At the TPSS level, NaLiAl2O4 in #7 (remark: doubtful: it includes the strain energy of another functional's geometry) shows a formation energy of -2.70 eV per atom.
According to PBEsol, paraelectric LiNbO3 in R-3c (at 10 GPa) has an electron effective mass of 0.60 electron masses.
According to Stillinger-Weber (force field), 4H-zinc sulfide (-4.5% equibiaxial strain in (0001)) has a volume of 19.1 Å³ per atom. As measured, unstrained ZnS (4-layer polytype, P63mc) has a volume of 19.81 Å³/atom (diffraction).
At the LDA level, 1T-PtS2 in P-3m1 (on the lattice of PtSe2) shows a lowest optical phonon at the zone centre (negative if imaginary) of 256.2 cm⁻¹.
According to LDA, an isolated sheet of NbSnS4 has a density of states within about 0.2 eV of the Fermi level of 0.465 states/eV per atom.
At the PBE level, Ba3HfZr2O9 in #123 shows a calculated band gap of 3.23 eV.
According to PBE, Li2PtOsO6 in #148 (-3% biaxial strain parallel to (0001), zero out-of-plane strain) has a density of states within about 0.2 eV of the Fermi level of 0.405 states/eV per atom and a mean in-plane stress, positive in tension of -11.26 GPa.
At the PBE level, Pb6S5Se in P-3m1 (+2.4% biaxial strain in the (0001) plane) shows a volume of 28.2 Å³ per atom.
At the PBEsol level, PbSnSe2 in #166 (pressurized to 8 GPa) shows a lattice constant a of 4.099 Å, a lattice constant c of 20.12 Å, a density of 8.234 g/cm³, a mean distance to the nearest neighbour of 2.882 Å, a shortest distance from Pb to its first shell of neighbours of 2.937 Å and a longest distance from Pb to its first shell of neighbours of 2.937 Å.
According to SevenNet-0+D3(BJ) (machine-learned potential), SrCaHf2O6 in #123 has a lowest optical phonon at the zone centre (negative if imaginary) of -126.6 cm⁻¹.
According to WC, Ta3TiC4 in #65 has a density of states within about 0.2 eV of the Fermi level of 0.320 states/eV per atom.
At the PBE0 level, AgSbS2 in R3m shows a calculated band gap of 1.65 eV. Experimentally, AgSbS2 (phase not stated) has a band gap of 1.72 eV.
According to HSEsol, BiSb3Se4Te2 in #6 has a calculated band gap of 0.52 eV.
According to PBEsol, Cu2InAlO4 in #12 (uniaxial strain ∥ [100]: +1%) (remark: doubtful) has a mean transverse strain of -0.375 %.
According to PET-MAD-S 1.6 (machine-learned potential), PbBi2Te4 in #119 has a lowest optical phonon at the zone centre (negative if imaginary) of -67.62 cm⁻¹.
According to WC, Pb2TiSnO6 in P4mm has a hole mass (harmonic mean over directions) of 0.664 m_e.
According to GFN1-xTB (tight binding), Al4AsP3 in P-43m (+1.5% biaxial strain in the (111) plane) (remark: without LO-TO splitting) has a highest zone-center phonon of 372 cm⁻¹.
According to MACE-MPA-0+D3(BJ) (machine-learned potential), MgCu2SnTe4 in #82 (uniaxial strain ∥ [001]: -0.5%) has a volume of 29.4 Å³ per atom.
According to PBEsol, Cu6ZnGe in #187 (uniaxial strain ∥ [0001]: +1%) has a density of states within about 0.2 eV of the Fermi level of 0.301 states/eV per atom, an energy relative to the unstrained cell of 0.684 meV/atom and a uniaxial stress, positive in tension of 2.112 GPa.
According to LDA, Nb3V3Sn2 in #155 has a density of states within about 0.2 eV of the Fermi level of 1.369 states/eV per atom.
According to optB86b-vdW, VFeCoGe in #216 has a density of states within about 0.2 eV of the Fermi level of 0.521 states/eV per atom, a mean Fermi velocity of 1.848 10⁵ m/s, a spin polarisation near the Fermi level of 83.58 % and a largest spin moment on one atom of 1.040 μB.
According to r2SCAN, ordered Sn0.5Ge0.5 in #186 (uniaxial strain ∥ [11-20]: +1.6%) has a lowest optical phonon at the zone centre (negative if imaginary) of 40.77 cm⁻¹.
At the rigid-ion Morse (force field) level, BaSr2Ti3O9 in P4/mmm shows a volume of 12.3 Å³ per atom.
According to PET-MAD-S 1.6 (machine-learned potential), WRu in #123 has a volume of 14.8 Å³ per atom.
At the PBEsol level, Sc5AlN6 in C2/m shows a lattice constant a of 16.18 Å, a lattice constant b of 3.119 Å, a lattice constant c of 5.415 Å, a density of 4.323 g/cm³, a mean distance to the nearest neighbour of 2.183 Å and a β of the conventional cell of 109.2 °.
According to PBEsol, ScInO3 in R3c (at 3 GPa) (remark: without LO-TO splitting) has a highest zone-center phonon of 639 cm⁻¹.
At the MACE-MPA-0 (machine-learned potential) level, LaYSc2O6 in #146 shows a volume of 14.8 Å³ per atom.
At the PBEsol level, LaAgO2 in #166 (uniaxially strained by +2% along [0001], zero transverse strain) shows a mean distance to the nearest neighbour of 2.138 Å, a shortest distance from La to its first shell of neighbours of 2.431 Å and a longest distance from La to its first shell of neighbours of 2.431 Å.
At the PBE0@PBE level, rhombohedral indium monoselenide (-0.5% equibiaxial strain in (0001)) shows a calculated smallest direct gap of 1.236 eV. Experiment gives unstrained InSe (rhombohedral, R3m) a smallest direct gap of 1.35 eV.
At the PBE level, anti-K2NiF4-type Sr4P2O (+1.5% equibiaxial strain in (001)) shows a strain normal to the (001) plane of -0.755 %.
At the PBEsol level, SiO2 (silica) in #198 (uniaxially strained by +2.4% along [110], zero transverse strain) shows a mean distance to the nearest neighbour of 1.618 Å, a shortest distance from O to its first shell of neighbours of 1.616 Å and a longest distance from O to its first shell of neighbours of 1.620 Å.
According to PBE, YTiFe11C in Imm2 has a calculated gap between filled and empty bands at the mesh's k-points, which can be wider than the band gap (0 if under 0.1 eV) of 0.00 eV.